We ran GGA-PBEsol on a (0 2 1) slab of orthorhombic Au3Zr (Pmmn) and found that its work function φ is 4.59 eV.
When tetragonal As8Co8Pr3Sc (P4/mmm) is calculated with r²SCAN, the rigidity modulus is 59 GPa and the Young's modulus (Y) is 150 GPa.
We ran r²SCAN on hexagonal Mg5Rh2 (P63/mmc) and found that its B0 is 77 GPa.
When the (301) surface of NpPd8 (I4/mmm) is calculated with RPBE, the hydrogen adsorption energy calculated with the RPBE functional is -0.42 eV.
When Zn2FeV3O11 (P-1) is calculated with r²SCAN+U, the atomic volume is 12.2 Å3/atom.
When orthorhombic N5NaTa3 (Cmcm) (compare: mixture) is calculated with LDA, the volume in the local-density approximation is 11.37 Å3/atom and the E_f (LDA) is -1.275 eV per atom. In experiments on it, the volume is 11.69 Å³/atom (diffraction).
When orthorhombic CuNaS2 (Pnnm) is calculated with r²SCAN+rVV10, the rigidity modulus is 19 GPa and the Young's modulus (Y) is 48 GPa.
When tetragonal BiTi (P4/nmm) is calculated with r²SCAN+rVV10, the magnetic moment is 0.00 μB/atom.